{"formula": "Ge1 Ir1 La1 (001) surface", "sg": "P2₁3", "case": "6.5-Å-thick slab", "xc": "r2SCAN", "work function [eV]": 3.45}
{"formula": "Ir3 Ru1", "sg": "P6₃/mmc", "case": "Cr incorporated on the Ru sublattice, 1 of 6 replaced", "xc": "SevenNet-l3i5 (machine-learned potential)", "substitution energy [eV]": -0.76}
{"formula": "S1 Se2", "sg": "P1", "case": "neutral Se vacancy (site 2 of 4), 36-atom cell, S-rich growth conditions", "xc": "PET-MAD-S 1.6+D3(BJ) (machine-learned potential)", "formation energy [eV]": 0.48}
{"formula": "Cd1 Ir4 Mg6 Si4 Zn1", "sg": "Cm", "xc": "MACE-MPA-0 (machine-learned potential)", "transverse speed of sound in a polycrystal [km/s]": 2.823, "elastic Debye temperature [K]": 367.8}
{"formula": "C1 Ge1 Hf1 Zr1", "sg": "P-6m2", "case": "neutral Zr vacancy, 32-atom supercell, referenced to the pure elements", "xc": "SCAN", "remark": "doubtful: it includes the strain energy of another functional's geometry", "formation energy [eV]": 4.62}
{"formula": "Pb7 S2 Se3 Te2", "sg": "P-1", "case": "I incorporated on the Se sublattice (site 1 of 2), 1 of 6 replaced", "xc": "r2SCAN", "substitution energy [eV]": 0.65}
{"formula": "TiZnBi", "sg": "I4/mmm", "case": "(100) surface, 12.5 Å film", "xc": "PET-OMat-S (machine-learned potential)", "surface energy [J/m²]": 0.91}
{"formula": "Mn2 Si1 W1", "sg": "Fm-3m", "xc": "r2SCAN", "remark": "doubtful: it includes the strain energy of another functional's geometry", "formation energy [eV per atom]": -0.13}
{"formula": "Mo4 Ta3 (001) surface", "sg": "I4/mmm", "case": "11.2-Å-thick slab", "xc": "TASK", "density of states within about 0.2 eV of the Fermi level [states/eV per atom]": 1.469}
{"formula": "C4 N1 Sc8", "sg": "R-3m", "case": "Si incorporated on the C sublattice (site 2 of 2), 6.25% Si doping", "xc": "r²SCAN+rVV10", "remark": "doubtful: the average over energy may be far from the value at the Fermi level itself, and can even change the other way", "density of states within about 0.4 eV of the Fermi level [states/eV per atom]": 0.524}
{"formula": "Cu8 Mg4 S4 Sb1 Si4 Te11", "sg": "Cm", "xc": "HSE06", "calculated widest gap near the Fermi level [eV]": 1.464, "calculated gap between filled and empty levels [eV]": 0.000}
{"formula": "Co1 Fe1 Mn2 N4", "sg": "I-4", "case": "Cd incorporated on the Co sublattice, 1 of 4 replaced", "xc": "r²SCAN-L", "remark": "doubtful: it includes the strain energy of another functional's geometry", "substitution energy [eV]": 2.02}
{"formula": "Mg1 Pb3 S6 Sn2", "sg": "P3m1", "case": "Cl incorporated on the S sublattice (site 6 of 6), 1 of 18 replaced", "xc": "HSE06", "remark": "doubtful: the cells may differ in a second way, such as a distortion that only some of them made, so their differences needn't come from the stated change", "calculated widest gap near the Fermi level [eV]": 0.393, "calculated gap between filled and empty levels [eV]": 0.000}
{"formula": "Ba2MgF6", "sg": "I4/mmm", "case": "(100) surface, 8.0 Å film", "xc": "HSE06", "calculated band gap [eV]": 7.62}
{"formula": "Mg1 Ni4 Zn1", "sg": "F-43m", "case": "Ga incorporated on the Zn sublattice, 1 of 4 replaced", "xc": "HSE06", "substitution energy [eV]": -0.35}
{"formula": "Ba1 Ge2 Mg1 Pt1 (100) surface", "sg": "I-4m2", "case": "6.6-Å-thick slab", "xc": "SG4", "work function [eV]": 3.27}
{"formula": "Cu1 Mo4 Nb1 Pt2", "sg": "P-4m2", "xc": "PBEsol", "density of states within about 0.4 eV of the Fermi level [states/eV per atom]": 0.757}
{"formula": "Co8 Mg3 Nb1", "sg": "P3m1", "case": "neutral Co on the Mg site (next to 12 Co, 3 Mg and 1 Nb), 36-atom simulation cell", "xc": "r²SCAN+rVV10", "density of states within about 0.4 eV of the Fermi level [states/eV per atom]": 0.844, "spin polarisation near the Fermi level [%]": -49.75, "net spin moment of the cell [μB]": 39.18, "largest spin moment on one atom [μB]": 2.001}
{"formula": "Ni4 P2 Yb1 (001) surface", "sg": "P4₂/mnm", "case": "7.1-Å-thick slab", "xc": "HSE06", "calculated band gap [eV]": 0.00, "experimental value": "bulk Ni4 P2 Yb1 (P42/mnm): band gap = 0 eV (a metal, no gap)"}
{"formula": "L12-ordered Fe₃Pt", "case": "vanadium incorporated on the Fe sublattice, 1 of 24 replaced", "xc": "PBEsol", "remark": "doubtful", "density of states within about 0.4 eV of the Fermi level [states/eV per atom]": 1.216, "spin polarisation near the Fermi level [%]": -23.75, "net spin moment of the cell [μB]": 58.2, "largest spin moment on one atom [μB]": 2.650}
{"formula": "rammelsbergite (NiAs2)", "sg": "Pnnm", "case": "(100) surface, 9.5 Å film", "xc": "PET-OMat-S (machine-learned potential)", "surface energy [J/m²]": 1.20}
{"formula": "C1 Cr1 N3 W3", "sg": "P3m1", "case": "neutral Cr on the W site (site 2 of 3), 32-atom supercell, referenced to the pure elements", "xc": "PBEsol", "formation energy [eV]": -0.36}
{"formula": "RuAl6", "sg": "Cmcm", "case": "Ge substituting for Ru, 1 in 4", "xc": "r2SCAN", "density of states within about 0.4 eV of the Fermi level [states/eV per atom]": 0.349}
{"formula": "Al4 Mg2 Sr3 (010) surface", "sg": "C2/m", "case": "9.6-Å-thick slab", "xc": "BEEF-vdW", "density of states within about 0.2 eV of the Fermi level [states/eV per atom]": 0.627}